formula & symmetry & system & theory & remark & result & expt. \\
\hline
samarium oxide & No. 36 & - & the Hubbard-I limit (on PBEsol, with multiplets scaled to measurement) & - & valency of the f-element ion within the Hubbard-I approximation 3; Hubbard-I charge-transfer energy ΔCT (filled bands → f shell) 4.4 eV & - \\
RbCdZrF7 & Cmcm & - & r²SCAN & - & mean atomic volume 16.1 Å³ per atom & - \\
Ti5Ta2C2N6 & No. 1 & - & r²SCAN & - & magnetic moment 0.00 μB per atom & - \\
K3Lu2Cu3S6 & No. 12 & - & r²SCAN & - & calculated minimum direct energy gap 1.33 eV & - \\
Be3Te2IBr & No. 122 & Li incorporated on the Be sublattice & the study of a defect (r2SCAN, against HSE06's band edges, with one trapped carrier's self-interaction removed) & - & formation energy of the defect with the Fermi level at mid-gap, under growth conditions that favour it 0.47 eV & - \\
2H-tungsten disulfide & No. 194 & - & r2SCAN+rVV10 & - & calculated band gap 1.13 eV & band gap = 1.35 eV (indirect) \\
CuGaS2 (dopant: Na, doping density: 10^18.6/cm³, growth: 550 °C at anion share 1 and Cu share 1) & - & - & VASP (PBEsol) & - & base-10 logarithm of the compensating charge per cubic centimeter 15.69; dopant supersaturation 0.0293 eV & - \\
ZnHfF6 & R-3 & - & r2SCAN+rVV10 & - & ΔHf -3.53 eV per atom & - \\
CuSiBSe4 & No. 82 & - & r²SCAN & - & ρ 4.96 g/cm^3; energy above the convex hull of competing phases 108 meV per atom; cohesive energy (E_coh) 3.80 eV per atom & - \\
350 °C-annealed GaSb with an AlSb content of 40% and beryllium doping of 10^17.3 cm⁻³ (growth conditions: 400 °C, anion share 0.65, 10^−3 bar hydrogen) & - & - & VASP (PBEsol with hybrid band edges) & in holes, at the solubility limit & log₁₀ of the upper limit on doping in cm⁻³ 18.73 & - \\
BaEuO2 & P4/nmm & - & r²SCAN & - & ρ 7.11 g/cm^3; energy above the convex hull of competing phases 48 meV per atom; cohesive energy (E_coh) 5.32 eV per atom; total DOS at the Fermi energy 0.42 per eV per atom & - \\
Ba2Au & No. 186 & - & r2SCAN+rVV10 & - & ΔHf -0.50 eV per atom & - \\
LaScCu4 & No. 191 & - & r²SCAN & - & mean atomic volume 18.0 Å³ per atom & - \\
spinel CuAl5S8 & - & - & HSE & - & calculated minimum direct energy gap 2.50 eV & - \\
NaSbAsF7 & No. 1 & - & r²SCAN & - & stabilisation energy of the self-trapped hole relative to the delocalised hole 1.75 eV; self-trapped hole level depth 4.07 eV & - \\
SrThPt2 & No. 59 & (001)-oriented surface & r2SCAN+rVV10 & - & surface energy σ 0.59 J/m^2 & - \\
Li2SrO2 & No. 164 & - & r²SCAN & - & magnetic moment 0.00 μB per atom & - \\
TlSrLuO4 & No. 62 & - & r2SCAN+rVV10 & - & mean atomic volume 14.0 Å³ per atom & - \\
pyrochlore cadmium pyroantimonate & - & - & DD-r2SCANH with spin-orbit coupling & - & DD-r²SCANH Eg(min. direct) − Eg(fundamental) 0.09 eV & - \\
TlBiO2(NO3)2 & No. 2 & - & r2SCAN+rVV10 & - & ρ 6.44 g/cm^3; energy above the convex hull of competing phases 23 meV per atom; cohesive energy (E_coh) 3.76 eV per atom & - \\
SiO2: α-quartz with 1 N and 1 O added, in charge state −2, structure 5c9a3c & - & - & our DFT code (PBEsol) & - & energy relative to the starting structure -0.29 eV & - \\
BCT-zinc oxide & - & - & r²SCAN & - & ΔHf -1.60 eV per atom & ZnO (P63mc): formation enthalpy = -348.28 kJ/mol (298.15 K) \\
HfNbS & No. 129 & - & HSE & - & calculated band gap 0.00 eV & - \\
Heusler MgNi2Sb & - & (110)-oriented surface, no spin & r2SCAN+rVV10 & - & surface energy σ 1.07 J/m^2 & - \\
W3ReGeAs5 & No. 8 & (100)-oriented surface & RPBE & - & DFT-RPBE adsorption energy E_ads of H -0.45 eV; DFT-RPBE adsorption energy E_ads of S -1.20 eV; hydrogen adsorption energy minus sulfur adsorption energy calculated with the RPBE functional 0.76 eV & - \\
KYTiO4 & No. 62 & - & r²SCAN & - & magnetic moment 0.00 μB per atom & - \\
La3SnCN & No. 99 & - & r²SCAN & - & mean atomic volume 26.5 Å³ per atom & - \\
ScZr2Si4Te2 & I4/mmm & - & r²SCAN & - & mean atomic volume 21.6 Å³ per atom & - \\
Ba7Al10 & No. 166 & (0001)-oriented surface & GGA-PBE & - & vacuum work function 2.16 eV & - \\
Cd3Sb4O12F2 & R-3m & - & r²SCAN & - & mean atomic volume 12.9 Å³ per atom & - \\
CaSn3 & Pm-3m & compare: mixture & RPBE & - & volume V from the Hammer–Hansen–Nørskov functional (RPBE) 28.25 Å³ per atom; energy of formation E_f at the RPBE level -0.338 eV per atom & volume = 26.49 Å³/atom (diffraction), formation enthalpy = -180 kJ/mol (give or take 0.044, at 298 K) \\
ScGaS3 & Cmc21 & - & r2SCAN+rVV10 & - & magnetic moment 0.00 μB per atom & - \\